Simulation summary

formula  symmetry  system  expt.  method  remark  result
SnZrBa2O6  P4/mmm  -  BaZr0.5Sn0.5O3 (alloy, Pm-3m): band gap 4.2 eV (UV-vis diffuse reflectance at room temperature)  RPBE  -  theoretical Eg 2.4 eV
tetragonal LaOF  P4/nmm  -3.6% uniaxial strain along [110], other dimensions held  -  GGA-PBEsol  -  average nearest-neighbor distance 2.421 Å; shortest F nearest-neighbour distance 2.565 Å; distance from F to its farthest first-shell neighbor 2.887 Å
NiZnO2  R-3m  -  -  DFT-LDA  doubtful: it includes the strain energy of another functional's geometry  heat of formation -1.3 eV per atom
copper gallium oxide  Cmmm  relaxed from Cmmm structure 1  -  PBE+D3(BJ)  doubtful  near-Fermi-level density of states (DOS, window half-width ≈ 0.2 eV) 0.255 states/eV per atom
Y3NbO7  Cmmm  on the lattice of La3NbO7  -  GGA-PBE  -  average nearest-neighbor distance 2.179 Å; average first-shell bond length around the Y site 2.499 Å
cobalt ferrite  Fd-3m  -  formation enthalpy -1089 kJ/mol (298 K)  WC  doubtful: it includes the strain energy of another functional's geometry  heat of formation -1.3 eV per atom
Pb4SSeTe2  P2/m  applied [100]–[010] shear of +3.6%  -  HSE03  -  theoretical Eg 0.8 eV
MoWSe2Te2  P-6m2  -  -  rVV10  -  theoretical minimum direct energy gap 0.755 eV
Ta2NaLaO7  I-4m2  -  -  HSE06 hybrid DFT  -  theoretical minimum direct energy gap 4.119 eV
rock-salt silver bromide  -  under biaxial strain of -0.5% in the (111) plane  unstrained AgBr (Fm-3m): volume 24.07 Å³/atom (diffraction)  GFN1-xTB (tight binding)  -  volume 25 Å3/atom
Cs2NaInCl6  Fm-3m  -0.8% biaxial strain in the (001) plane  unstrained Cs2NaInCl6 (Fm-3m): optical gap 4.9 eV (powder, UV-vis absorption)  HSE06@PBE  -  theoretical Eg 4.6 eV
ordered Ge0.5Si0.5C  P-6m2  -  -  r2SCAN+rVV10  -  heat of formation 0.5 eV per atom
PdCoF4  Cmmm  under biaxial strain of +1% in the (001) plane  -  CHGNet 0.3.0 (machine-learned potential)  -  volume 13 Å3/atom
Al6NbTi  C2/m  under biaxial strain of -1.2% in the (100) plane  -  PET-MAD-S 1.6 (machine-learned potential)  -  volume 15 Å3/atom
SnSSe  Cm  -2% uniaxial strain along [010]  -  PBE+D3(BJ)  -  distance from Sn to its farthest first-shell neighbor 2.722 Å
H4MgCdO4  -  2D sheet, +2% in-plane biaxial strain  -  DFT-LDA  -  valence band maximum below the vacuum level 4.5 eV
TiRuHf2O8  C222  -  -  r2SCAN meta-GGA  -  near-Fermi-level density of states (DOS, window half-width ≈ 0.4 eV) 0.248 states/eV per atom; spin polarisation of the electronic states near the Fermi level -99.45 %; largest single-site spin moment (m_max) 1.153 μB
GeGa2Te4  R-3m  with the lattice vectors of GeSb2Te4  -  r2SCAN+rVV10  -  near-Fermi-level density of states (DOS, window half-width ≈ 0.2 eV) 0.317 states/eV per atom
ZnCoNiO4  Imma  -  -  r2SCAN meta-GGA  -  theoretical Eg 0.0 eV
WMoS4  P-6m2  +3% uniaxial strain along [11-20], other dimensions held  -  rev-vdW-DF2  -  strain energy per atom 10.41 meV atom⁻¹; applied uniaxial stress (σ > 0 for tension) 6.216 GPa
rock-salt tantalum carbide  Fm-3m  +3% strain along the [001] axis, no transverse cell relaxation  -  GGA-PBEsol  -  near-Fermi-level density of states (DOS, window half-width ≈ 0.2 eV) 0.325 states/eV per atom; Fermi velocity averaged over the Fermi surface 9.339 10⁵ m/s; applied uniaxial stress (σ > 0 for tension) 20.72 GPa
B2NP  P-6m2  P = 4 GPa  -  r2SCAN+D3(BJ)  -  volume 12 Å3/atom
CuIrMn2  Pmmm  -1.2% uniaxial strain parallel to [100]  -  PET-OMat-S (machine-learned potential)  -  volume 13 Å3/atom
AlGaY6N8  C2/m  -  -  B3LYP+D3(BJ)  -  theoretical minimum direct energy gap 2.277 eV
W2TaN3  P-6m2  -  -  GGA-PBE  -  a-axis lattice constant 2.899 Å; c 8.668 Å; density 15.54 g/cm3; average nearest-neighbor distance 2.207 Å; shortest Ta nearest-neighbour distance 2.226 Å; distance from Ta to its farthest first-shell neighbor 2.226 Å
NbTiGe2  R-3m  -  -  GGA-PBE  -  theoretical Eg 0.0 eV
SnSi5  Imm2  P = 0.5 GPa  -  MACE-MPA-0 (machine-learned potential)  -  softest optical mode frequency at q = 0 (negative if unstable) 105.0 1/cm
AgGa2S4  I4/mmm  -  -  GGA-PBE  -  heat of formation 0.1 eV per atom
WSiC2  I-42d  under biaxial strain of +2% in the (001) plane  -  GGA-PBEsol  -  (001) out-of-plane strain -2.593 %
Cu2P2S7  C2/m  -  -  GGA-PBEsol  -  near-Fermi-level density of states (DOS, window half-width ≈ 0.4 eV) 0.500 states/eV per atom
In3P2As  P3m1  under biaxial strain of -1.5% in the (0001) plane  -  PET-OMat-S+D3(BJ) (machine-learned potential)  -  strain energy per atom 4.936 meV atom⁻¹; average in-plane normal stress (+ tensile, − compressive) -1.988 GPa
Hf2TiCN2  Imm2  +0.75% biaxial strain in the (001) plane  -  GGA-PBEsol  -  near-Fermi-level density of states (DOS, window half-width ≈ 0.2 eV) 0.316 states/eV per atom; strain energy per atom 1.989 meV atom⁻¹; average in-plane normal stress (+ tensile, − compressive) 4.294 GPa